Calculated properties

At the OFR2 level, In2Ga2As3Sb [Amm2] shows a volume of 26.6 Å³/atom.

According to DFT (PBEsol), CdNbPt2 [P4/mmm] has a formation energy of -0.57 eV/atom.

At the r2SCAN meta-GGA level, CaNiGe [P4/nmm] shows a density of states within about 0.2 eV of the Fermi level of 0.690 states/eV per atom.

At the DFT (PBEsol) level, InAlGa2As2Sb2 [Pm] shows a volume of 27.0 Å³/atom.

At the DFT (PBEsol) level, Mg2Zn5S7 [R3m] shows an elastic constant C13 of 44.22 GPa, an elastic constant C33 of 132.8 GPa, an elastic constant C44 of 20.83 GPa, a Poisson's ratio (Hill average) of 0.331, a longitudinal speed of sound in a polycrystal of 5.519 km/s and a transverse speed of sound in a polycrystal of 2.774 km/s.

At the DFT-LDA level, TaCuGaAl [Pmmm] shows a volume of 14.1 Å³/atom.

At the LC-ωPBE level, Ba2ZrPdO6 [Fm-3m] shows a volume of 13.4 Å³/atom.

At the optB88-vdW level, SrAuAs [P63/mmc] shows a lowest optical phonon at the zone centre (negative if imaginary) of 48.12 cm⁻¹.

According to PET-OMat-S (machine-learned potential), GeSb2Se2Te2 [R-3m] has a bulk modulus of 54 GPa.

According to DFT (PBEsol), Ti6Mo2CuNi3 [I4mm] has a density of states within about 0.4 eV of the Fermi level of 1.084 states/eV per atom and a highest zone-centre vibration of the computed cell of 294.9 cm⁻¹.

According to DFT (PBEsol), InAl3P2Sb2 [P3m1] (remark: without LO-TO splitting) has a highest zone-center phonon of 422 cm-1.

According to PET-OMat-S (machine-learned potential), Pb5S2Se2Te [R3m] has a volume of 29.8 Å³/atom.

According to DFT-LDA, Pb3CdSTe3 [R3m] (remark: without LO-TO splitting) has a highest zone-center phonon of 190 cm-1.

At the r2SCAN meta-GGA level, HfZrRh2P2 [R3m] shows a volume of 17.5 Å³/atom.

According to PET-MAD-S 1.6 (machine-learned potential), Cs2PbCl2At2 [I4/mmm] (-2% uniaxial strain parallel to [110]) has a volume of 45.2 Å³/atom.

At the HSE06 hybrid DFT level, MgSc2Zr [P4/mmm] shows an elastic Debye temperature of 374.1 K.

At the r2SCAN+D3(BJ) level, CaCdAsH [P63mc] (+1.5% uniaxial strain parallel to [11-20]) shows an energy relative to the unstrained cell of 1.199 meV/atom and a uniaxial stress, positive in tension of 1.292 GPa.

At the DFT (PBEsol) level, TaNb2Mn [Immm] (on the lattice of HfNb2Mn) shows a density of states within about 0.2 eV of the Fermi level of 0.658 states/eV per atom and a mean Fermi velocity of 4.889 10⁵ m/s.

At the r2SCAN+D3(BJ)-ATM level, NbSbP2O10 [P4mm] (+1.6% (001) biaxial strain) shows an energy relative to the unstrained cell of 7.370 meV/atom and a mean in-plane stress, positive in tension of 6.238 GPa.

At the BEEF-vdW level, Li3MoSe3F3 [R3] shows a volume of 17.4 Å³/atom.

According to DFT-LDA, HfAu5Al4 [P4/mmm] (remark: doubtful: it includes the strain energy of another functional's geometry) has a formation energy of -0.40 eV/atom.

At the r2SCAN meta-GGA level, zinc orthogermanate (Zn2GeO4) [I-42d] shows a density of 5.268 g/cm³, a mean distance to the nearest neighbour of 1.817 Å, a lattice constant a of 7.118 Å, a lattice constant c of 6.654 Å and a mean distance from the Ge site to its 4 nearest neighbours of 1.760 Å. Measurements on Zn2GeO4 (hexagonal, R-3) find a density of 4.82 g/cm³.

According to DFT (PBEsol), BaHfBi2 [R-3m] (-1% (0001) biaxial strain) has a density of states within about 0.2 eV of the Fermi level of 0.250 states/eV per atom, a mean Fermi velocity of 6.137 10⁵ m/s, an energy relative to the unstrained cell of 1.306 meV/atom and a mean in-plane stress, positive in tension of -0.649 GPa.

According to HSE06 hybrid DFT, cubic caesium potassium antimonide has a calculated band gap of 1.60 eV. Experimentally, it has a band gap of 1.0 eV.

According to optB86b-vdW, m-lanthanum orthoniobate (-2% (010) biaxial strain) has a calculated smallest direct gap of 3.979 eV. Measurements on unstrained LaNbO4 (monoclinic fergusonite, C2/c) find a band gap of 4.35 eV (powder, UV-vis diffuse reflectance).

According to HISS+SOC, TaSe2 [P-6m2] has a calculated band gap of 0.00 eV. In experiments on TaSe2 (2H, P63/mmc), the band gap is 0 eV (a metal, no gap).

At the DFT (PBEsol) level, LiRhF4 [Cmmm] (+1.2% uniaxial strain parallel to [010]) (remark: without LO-TO splitting) shows a highest zone-center phonon of 561 cm-1.

According to BEEF-vdW, Ca2Au2AsP [C2/m] has a highest zone-centre vibration of the computed cell of 270.1 cm⁻¹ and an energy of mixing from CaAuAs and CaAuP in the P63mc structure of 0.064 meV/atom.

At the DFT (PBEsol) level, lanthanum copper oxytelluride (LaCuOTe) [P4/nmm] (remark: without LO-TO splitting) shows a highest zone-center phonon of 403 cm-1.

According to DFT (PBEsol), Y2ScInN4 [I4/mmm] (under 3 GPa) has a calculated smallest direct gap of 0.711 eV.

According to DFT (PBEsol), Cs2Hg3Zr2S8 [P-1] (remark: without LO-TO splitting) has a highest zone-center phonon of 386 cm-1.

At the HSE06 hybrid DFT level, ScTiZr6Cu4 [I4mm] (+2.4% (001) biaxial strain) shows a density of states within about 0.4 eV of the Fermi level of 0.509 states/eV per atom, an energy relative to the unstrained cell of 9.968 meV/atom and a mean in-plane stress, positive in tension of 3.440 GPa.